{"formula": "Br6 Rb1 V1", "sg": "F-43m", "case": "constrained to the CsVBr6 lattice", "xc": "HSEsol", "onset of strong absorption (10 per μm) [eV]": 1.837, "reflectance at 589 nm [%]": 41.23, "refractive index at 589 nm": 2.883, "extinction coefficient at 589 nm": 2.132, "refractive index at 193 nm": 0.637, "extinction coefficient at 193 nm": 0.863}
{"formula": "NiCo2", "sg": "Fd-3m", "xc": "DFT-PBEsol", "remark": "without LO-TO splitting", "top optical phonon [cm⁻¹]": 463}
{"formula": "Ag1 La2 Ni2", "sg": "Cmmm", "xc": "DFT-PBEsol", "volume [Å³ per atom]": 21.0}
{"formula": "C16H22O8", "sg": "P-1", "case": "pressurized to 3 GPa", "xc": "rVV10", "remark": "doubtful: two programs disagree under rVV10", "hole mass (harmonic mean over directions) [m_e]": 2.058}
{"formula": "pyrochlore Pb2Ta2O7", "xc": "MACE-MPA-0 (machine-learned potential)", "volume [Å³ per atom]": 14.3}
{"formula": "C8H9NOS", "sg": "P-1", "case": "at 4.5 GPa", "xc": "HSE06+D3", "lattice constant a [Å]": 5.311, "lattice constant b [Å]": 7.707, "lattice constant c [Å]": 8.832, "density [g/cm³]": 1.715, "mean distance to the nearest neighbour [Å]": 1.143, "shortest distance from S to its first shell of neighbours [Å]": 1.658}
{"formula": "Cu3 Na3 P2 S6 Se2", "sg": "P1", "xc": "DFT-PBEsol", "volume [Å³ per atom]": 20.6}
{"formula": "Au3 Ni5", "sg": "I-4m2", "xc": "DFT-PBEsol", "remark": "without LO-TO splitting", "top optical phonon [cm⁻¹]": 246}
{"formula": "Al6 Mg1 Sc1", "sg": "P4/mmm", "case": "+1% biaxial strain parallel to (001)", "xc": "DFT-HSE06", "density of states within about 0.2 eV of the Fermi level [states/eV per atom]": 0.315}
{"formula": "Au2Cu", "sg": "Fmmm", "case": "I4mm order", "xc": "RPA@r²SCAN", "energy relative to the I4/mmm order [meV/atom]": -3.015}
{"formula": "Bi1 Ca4 Cl1 Se2", "sg": "I4/mmm", "xc": "DFT (LDA)", "remark": "doubtful", "mean electron mass [electron masses]": 0.29}
{"formula": "BaPbO2", "sg": "P4/mmm", "xc": "DFT-PBEsol", "bulk modulus [GPa]": 88}
{"formula": "Cu2 Se3 Si1", "sg": "Cc", "case": "-1.6% biaxial strain parallel to (010)", "xc": "DFT-r2SCAN", "mean electron mass [electron masses]": 0.13}
{"formula": "Sr4Pd3Sn", "sg": "Pmm2", "xc": "HLE17", "density of states within about 0.2 eV of the Fermi level [states/eV per atom]": 0.570}
{"formula": "In1 Nb3 Ru4", "sg": "R-3m", "case": "+1.5% biaxial strain parallel to (0001)", "xc": "DFT-PBEsol", "volume [Å³ per atom]": 15.8}
{"formula": "Cd2 Mg1 O5 Zn2", "sg": "I-4m2", "xc": "DFT-r2SCAN", "mean electron mass [electron masses]": 0.17}
{"formula": "delafossite ScAgO2", "sg": "R-3m", "experiment": "optical gap = 3.8 eV (powder, diffuse reflectance)", "xc": "B3PW91", "calculated band gap [eV]": 3.89}
{"formula": "Mg1 Ni9 Y2", "sg": "R3m", "xc": "HSEsol", "net moment [μB per atom]": 0.28}
{"formula": "Co1 Ni1 Pd1 Si6", "sg": "P3m1", "xc": "DFT-PBEsol", "volume [Å³ per atom]": 13.7}
{"formula": "In4Ga3P6Sb", "sg": "R3m", "xc": "DFT-r2SCAN", "volume [Å³ per atom]": 24.6}
{"formula": "Ag2 Al4 Cu1 Ir1", "sg": "P3m1", "case": "+1% biaxial strain parallel to (0001)", "xc": "PET-OMat-S (machine-learned potential)", "energy relative to the unstrained cell [meV/atom]": 2.236, "mean in-plane stress, positive in tension [GPa]": 2.195}
{"formula": "In3GaP2As2", "sg": "Cmm2", "xc": "PBEsol0", "remark": "doubtful: it includes the strain energy of another functional's geometry", "energy relative to the Amm2 order [meV/atom]": -6.989}
{"formula": "CdTiO3", "sg": "Pna21", "case": "-1.5% biaxial strain in the (010) plane", "experiment": "CdTiO3 (Pna21): a = 5.417, b = 5.348, c = 7.615 Å (diffraction, on the paper's own axes); unstrained CdTiO3 (orthorhombic, Pnma): density = 6.5 g/cm³ (298 K)", "xc": "DFT-PBEsol", "lattice constant a [Å]": 5.336, "lattice constant b [Å]": 5.357, "lattice constant c [Å]": 7.535, "density [g/cm³]": 6.422, "mean distance to the nearest neighbour [Å]": 1.989, "shortest distance from Ti to its first shell of neighbours [Å]": 1.919}
{"formula": "Ag2 Be1 F4", "sg": "I-42m", "xc": "HSE06+BSE", "median energy of the optical transitions [eV]": 8.248}